Calculated properties

| Compound | Symmetry | System | Theory | Remark | Result | experiment |
|---|---|---|---|---|---|---|
| MgBe4SSe4 | R3m | ε_biax = +3% in the (10-10) plane, all other strains zero | EV93 | - | computed Eg^dir 3.089 eV | - |
| LaSeH | P-6m2 | - | DFT (PBEsol) | - | computed Eg^dir 2.159 eV | - |
| Hf2O3 | C2/m | - | HSE06 hybrid DFT | - | formation energy -2.85 eV atom⁻¹ | - |
| MgBe3Se4 | P-43m | - | PET-OMat-S (machine-learned potential) | - | volume per atom 19.6 Å3/atom | - |
| Pd4CuGa | C2/m | - | BEEF-vdW | - | volume per atom 15.0 Å3/atom | - |
| W5Co | Cmmm | - | PET-OMat-S (machine-learned potential) | - | formation energy 0.15 eV atom⁻¹ | - |
| zinc blende beryllium selenide | F-43m | under biaxial strain of -2% in the (111) plane | DFT (PBEsol) | - | me* 0.33 m_0 | - |
| AgCuBr6 | R-3 | - | SevenNet-l3i5 (machine-learned potential) | doubtful: it relaxed to a cell whose proportions differ from the given one's by over 8% | volume per atom 28.5 Å3/atom | - |
| Ba3SnF2 | Cmcm | at 1 GPa | PET-OMat-S (machine-learned potential) | - | volume per atom 33.0 Å3/atom | - |
| Zr2MnIr2RuAl2 | P-4m2 | - | HSE06 hybrid DFT | doubtful | volume per atom 15.9 Å3/atom | - |
| Li2BaCrO4 | I-42m | spiral order, spins rotating in 90° steps | DFT-LDA | - | magnetic moment per atom 0.00 μB per atom | - |
| MgSc2Fe | P4/mmm | - | r2SCAN meta-GGA | - | formation energy -0.04 eV atom⁻¹ | - |
| La2AlO2 | I4/mmm | - | HSE06 hybrid DFT | - | formation energy -2.32 eV atom⁻¹ | - |
| HgZn4S2Se3 | R3m | - | SevenNet-l3i5 (machine-learned potential) | - | elastic tensor component C44 17.00 GPa; Poisson's ratio (Voigt–Reuss–Hill average) 0.348; vL (polycrystal) 3.978 km s⁻¹; transverse elastic wave velocity in the polycrystal 1.922 km s⁻¹; Debye temperature from elastic wave velocities 224.3 K | - |
| Ag2HgSiSeTe3 | P1 | - | HSE06 hybrid DFT | - | computed band gap 0.80 eV | - |
| Ag4Cd2SnGeS8 | Pm | under 4.5 GPa | PET-MAD-S 1.6 (machine-learned potential) | - | volume per atom 22.0 Å3/atom | - |
| ordered TlBr0.8I0.2 | C2/m | - | PET-OMAD-S (machine-learned potential) | - | Voigt–Reuss–Hill shear modulus 6.59 GPa; polycrystalline Young's modulus (Hill) 17.82 GPa; Poisson's ratio (Voigt–Reuss–Hill average) 0.352; vL (polycrystal) 2.071 km s⁻¹; transverse elastic wave velocity in the polycrystal 0.989 km s⁻¹; Debye temperature from elastic wave velocities 100.1 K | - |
| Pb3ZnS4 | Pmn21 | - | DFT (PBEsol) | - | formation energy -0.51 eV atom⁻¹ | - |
| zinc blende mercury selenide | F-43m | - | HSE06 hybrid DFT | doubtful: it includes the strain energy of another functional's geometry | energy difference ΔE with respect to the P63/mmc phase -120.5 meV/atom | - |
| beta-lead(II) oxide | - | +1% strain applied along the [010] axis | rev-vdW-DF2 | - | volume per atom 19.8 Å3/atom | unstrained PbO (Pbcm): volume = 19.22 Å³/atom (diffraction) |
| CrPt2Al4 | R-3m | - | MACE-MPA-0 (machine-learned potential) | - | formation energy -0.79 eV atom⁻¹ | - |
| Cs2MoBr5I | I4mm | under biaxial strain of -2.25% in the (001) plane | AM05 | - | near-Fermi-level density of states (DOS, window half-width ≈ 0.2 eV) 0.636 states/eV per atom; spin polarization near the Fermi level 100 %; maximum local spin moment 1.613 μB | - |
| mercuric chloride | Fm-3m | - | DFT-LDA | doubtful: it includes the strain energy of another functional's geometry | energy difference ΔE with respect to the Pnma phase 136.8 meV/atom | - |
| Ba4YSbS8 | Cmmm | - | vdW-DF-C09 | doubtful: it includes the strain energy of another functional's geometry | formation energy -1.85 eV atom⁻¹ | - |
| HfSeHBr | R3m | - | rev-vdW-DF2 | - | formation energy -1.23 eV atom⁻¹ | - |
| UCo3 | R-3m | ε_biax = +4.5% in the (0001) plane, all other strains zero | r2SCAN meta-GGA | doubtful | near-Fermi-level density of states (DOS, window half-width ≈ 0.4 eV) 1.360 states/eV per atom; spin polarization near the Fermi level -63.22 %; maximum local spin moment 2.322 μB; ΔE vs. the undeformed cell -98.45 meV/atom; mean in-plane normal stress in the tension-positive convention 5.782 GPa | - |
| CoPd5 | P-6m2 | under biaxial strain of +1.6% in the (0001) plane | MVS | - | magnetic moment per atom 0.65 μB per atom | - |
| silica | Cc | under biaxial strain of +0.75% in the (001) plane | HSE06 hybrid DFT | - | computed band gap 7.39 eV | unstrained SiO2 (quartz, P3121): band gap = 9.0 eV (approximate) |
| alpha-tungsten monoboride | - | - | DFT (PBEsol) | - | formation energy -0.42 eV atom⁻¹ | formation enthalpy = -63 kJ/mol (α, tetragonal Bg α-MoB-type, 298 K) |
| Cd4OTe3 | P3m1 | - | DFT (PBEsol) | - | wavenumber of the lowest-lying optical phonon at the Brillouin zone centre (negative if imaginary) -80.82 cm⁻¹ | - |
| D019 MoIr3 | - | under biaxial strain of -1.5% in the (0001) plane | r2SCAN meta-GGA | - | a-axis lattice constant 5.430 Å; cell parameter along the c axis 4.437 Å; density 19.72 g cm⁻³; average nearest-neighbour interatomic distance 2.711 Å; shortest Mo–neighbor distance in the first coordination shell 2.715 Å; longest Mo–neighbour distance in the first coordination sphere 2.718 Å | unstrained MoIr3 (P63/mmc): a = 5.487, c = 4.385 Å (diffraction) |
| Nb6CoRh | P-4m2 | - | DFT (PBEsol) | - | volume per atom 16.2 Å3/atom | - |